SnSe (space group Pnma) by HSE06+D3 => calculated smallest direct gap 0.91 eV, density 6.51 g/cc, E_hull (compound itself excluded from the hull) -120 meV/atom [lab value: smallest direct gap = 1.05 eV (orthorhombic layered Pmcn, 300 K, polarised white-light reflection/transmission), density = 6.18 g/cm³ (orthorhombic)]
SbSeI (space group Pnma) by HSE06 => calculated smallest direct gap 1.99 eV
AgHgTeF (space group Pmma) by r2SCAN => calculated smallest direct gap 0.42 eV
La2Fe2Te5 (space group Cmc21) by HSE06 => calculated smallest direct gap 0.59 eV
Y2MnFeO6 (space group P21/c) by HSE06 => calculated smallest direct gap 2.25 eV
CuIn2AsTe2 (space group Cc) by HSE06 => calculated smallest direct gap 0.69 eV, calculated band-gap energy (incl. SOC) 0.52 eV, density 5.76 g/cc, E_hull (compound itself excluded from the hull) 22 meV/atom
GaAlN2 (space group Pna21) by HSE06 => calculated smallest direct gap 4.25 eV
Li2HgSiO4 (space group I-42m) by HSE06 => calculated smallest direct gap 3.82 eV, calculated band-gap energy (incl. SOC) 2.77 eV, density 5.71 g/cc, E_hull (compound itself excluded from the hull) 20 meV/atom
CeCdV2O8 (space group I-4m2) by r2SCAN+U => calculated smallest direct gap 1.99 eV, calculated band-gap energy (incl. SOC) 1.85 eV
InGeTe3 (space group R-3) by HSE06 => calculated smallest direct gap 1.04 eV
Sr5Sb2O2 (space group Ima2) by HSE06 => calculated smallest direct gap 2.04 eV
ZnSe (space group P6222) by HSE06+D3 => calculated smallest direct gap 1.93 eV, density 6.01 g/cc, E_hull (compound itself excluded from the hull) 138 meV/atom [lab value: ZnSe (F-43m): density = 5.27 g/cm³ (Irtran 4); ZnSe (zincblende, F-43m): band gap = 2.67 eV]